PBEsol gives AlInO3 in #161 (+3% biaxial strain parallel to (11-20)) an out-of-plane strain ε_⊥ for the (11-20) orientation of -2.010 %.

PBE gives niobium(III) nitride in #225 a Voigt-Reuss-Hill Poisson ratio ν_VRH of 0.324, an aggregate compressional wave velocity V_P of 7.602 km/s, a transverse acoustic velocity v_T in polycrystalline form of 3.883 km/s and a θ_D from the mean sound velocity of 583.9 K. When it is measured, the Poisson's ratio is 0.26 (sound velocity) and the Debye temperature is 363 K (calorimetric, heat capacity). When NbN (hexagonal epsilon-NbN, P63/mmc) is measured, the longitudinal speed of sound is 8.77 km/s (ceramic, 300 K, ultrasonic interferometry) and the transverse speed of sound is 4.91 km/s (ceramic, 300 K, ultrasonic interferometry).

WC gives NbWSi in P-62m a G_H of 121.6 GPa, a VRH-averaged elastic modulus E of 312.8 GPa, a C11 of 403.8 GPa, a C12 of 172.7 GPa, a C13 of 176.0 GPa and a C33 of 341.9 GPa.

r2SCAN gives Ga3AgSm in #119 (in the unit cell of SmCuGa3) a net spin moment of 1.15 Bohr magnetons per atom.

PBEsol gives LuCsS2 in #194 a unit-cell parameter a of 3.953 Å, a length of lattice vector c of 15.79 Å, a calculated density of 5.781 g/cm^3, an average distance from each atom to its closest neighbor of 2.870 Å, a d_min(Cs–first shell) of 3.397 Å and a d_max from Cs to its first coordination shell of 3.397 Å. Experimentally, it has a = 3.98 Å.

PBEsol predicts that Ti2Sc2O7 in #227 (in the unit cell of Yb2Ti2O7) has a minimum optical phonon frequency ω_min at the Γ point (imaginary modes negative) of -179.9 cm^-1, an average electronic part of the relative permittivity of 6.670, a zero-frequency electronic refractive index (directional average) of 2.583 and a Δn (n_e − n_o) of 0.000.

WC gives ZnCoPb2S4 in #123 a net spin moment of 0.23 Bohr magnetons per atom.

PBEsol gives TaAlPb2O6 in #123 (+1% biaxial strain parallel to (001), zero out-of-plane strain) (remark: doubtful) an electron effective mass of 0.44 m0.

PBE predicts that ZnMg2S3 in #164 has a cell volume per atom of 17.4 A^3/atom.

LDA predicts that potassium hexabromoselenate(IV) in #225 ([110] axis strained uniaxially by -1%) has a calculated density of 4.130 g/cm^3, an average distance from each atom to its closest neighbor of 2.764 Å, a d_min(Se–first shell) of 2.543 Å, a d_max from Se to its first coordination shell of 2.547 Å and a mean transverse strain ε_trans of 0.292 %.

PBE predicts that B82 InNi2 (pressurized to 4 GPa) has a cell volume per atom of 13.7 A^3/atom. Measurements on InNi2 (P63/mmc) at ambient pressure find a volume of 12.97 Å³/atom (diffraction).

PBEsol gives silicon(IV) oxide in #227 a unit-cell parameter a of 7.430 Å, a calculated density of 1.946 g/cm^3, an average distance from each atom to its closest neighbor of 1.609 Å, a d_min(Si–first shell) of 1.609 Å and a d_max from Si to its first coordination shell of 1.609 Å. Experimentally, SiO2 (Fd-3m) has a = 7.12 Å (cristobalite (C9 type)) and a density of 2.2 g/cm³ (β-cristobalite (high), high-temperature phase).